First-principles data

DFT (PBEsol) gives a (11-20) slab of NiAuCu2In2 [P3m1] (4.4 Å film) a N(E) within ~0.2 eV of E_F of 0.453 states/eV per atom.
DFT (PBEsol) predicts that Mg2Zn2SnSiO8 [Imm2] has a B_0 of 166 GPa.
DFT (r2SCAN) gives a neutral vacancy on the La sublattice in LaPt3Si [Pm] (30-atom cell, from the pure elements) an E_form of 4.52 eV.
DFT (PBE) predicts that vacancy-ordered double perovskite cesium hexaiodostannate(IV) has a formation enthalpy of -1.05 eV/atom.
DFT (PBE) predicts that Na4Au2SbAs [Amm2] has an average nearest-neighbor distance around As (CN = 2) of 2.528 Å.
SevenNet-0 (machine-learned potential) predicts that a S atom occupying a N lattice site (next to 2 Al and 4 Sc) in YSc2AlN4 [Pmmm] (1 in 16) has a substitution energy of 0.82 eV.
DFT (LDA) predicts that a (0 0 1) slab of MnSe2 (manganese diselenide) [Pa-3] (8.7 Å film) (remark: not the ground state) has a total magnetic moment per atom of 0.74 μ_B/atom.
DFT (PBE) gives an As atom occupying an O lattice site (site 3 of 3) in MgPb2O3 [P4mm] (8.33% As) (remark: doubtful: the moment doesn't fit the electron count, so bands are partly filled on this k-mesh) a total magnetic moment per cell of 0.875 Bohr magnetons and a largest local magnetic moment (spin contribution) of 0.417 Bohr magnetons.
r²SCAN+rVV10 gives a Pb atom occupying a Ta lattice site (site 1 of 2) in Hf2Ta3NbC6 [P2/m] (1 in 6) (remark: doubtful: it includes the strain energy of another functional's geometry) a substitution energy of 7.46 eV.
r²SCAN+D3(BJ) predicts that delta-gallium(II) selenide [P63mc] has a lattice parameter a of 3.754 Å, a c-axis length of 32.09 Å, a D_calc of 5.043 g cm⁻³, a nearest-neighbor distance averaged over all atoms of 2.444 Å and a mean spacing of neighbouring layers of 8.021 Å. When it is measured, a = 3.755, c = 31.99 Å (4-layer polytype, crystal structure determination). When GaSe (hexagonal, P63/mmc) is measured, the density is 5.03 g/cm³.
HSE06@PBE gives a (1 0 0) slab of wurtzite-derived zinc silicon nitride (10.5 Å film) a calculated direct band gap of 3.481 eV.
DFT (PBE) predicts that a Ni atom occupying a Fe lattice site in CrFeB4 [P-6m2] (1 in 4) has a N(E) within ~0.4 eV of E_F of 0.454 states/eV per atom.
DFT (PBEsol) gives the (0001) surface of alpha-quartz GeO2 [P3221] (9.5 Å film) a surface energy per unit area of 0.67 J/m².
PBEsol+SOC gives a (0001)-oriented slab of Zn (zinc metal) (about 7 Å thick, with Ga for the outermost Zn) a work function φ of 3.79 eV.
r²SCAN+rVV10 gives AlGa3P2As2 [R3m] a volume of 21.3 A^3/atom.
MACE-MPA-0 (machine-learned potential) predicts that a neutral vacancy on the Ru sublattice in Ru3Sb [Pm-3m] (32-atom cell, Sb-rich) has an E_form of 0.74 eV.
DFT (PBEsol) gives a neutral vacancy on the In sublattice (site 1 of 2) in InGaAs2 [P-4m2] (24-atom cell) an avg. 1NN radial relaxation around the defect (+ outward, − inward) of -0.486 Å and a largest atomic shift in the host crystal of 0.486 Å.
PET-MAD-S 1.6 (machine-learned potential) gives the (11-20) surface of TiWN [P3m1] (4.5 Å film) a surface energy per unit area of 2.98 J/m².
DFT (PBE) predicts that a neutral Si-on-Ge antisite (site 5 of 5) in SiGe5N8 [Pm] (28-atom cell) has a calculated largest energy gap near the Fermi level of 2.212 eV and a calculated energy gap between occupied and unoccupied states of 2.212 eV.
HSE06@PBE gives the (110) surface of zinc-blende InP [F-43m] (6.2 Å film) a calculated direct band gap of 1.750 eV. In the lab, bulk InP (F-43m) shows a band gap of 1.35 eV (300 K).
DFT (PBE) gives LiMnO2 [P2/c] a calculated largest energy gap near the Fermi level of 1.283 eV and a calculated energy gap between occupied and unoccupied states of 1.283 eV.
DFT (LDA) gives a neutral S-on-Al antisite in GaAlS3 [R3c] (40-atom cell) a calculated largest energy gap near the Fermi level of 0.672 eV and a calculated energy gap between occupied and unoccupied states of 0.094 eV.
PET-OMAD-S+D3(BJ) (machine-learned potential) predicts that a neutral vacancy on the Sb sublattice (site 3 of 4) in Sb4SSe3Te2 [P1] (30-atom cell, from the pure elements) has an E_form of 1.42 eV.
DFT (PBEsol) predicts that a (1 0 0) slab of CoFe [Cmmm] (9.7 Å film) has a surface energy per unit area of 2.93 J/m².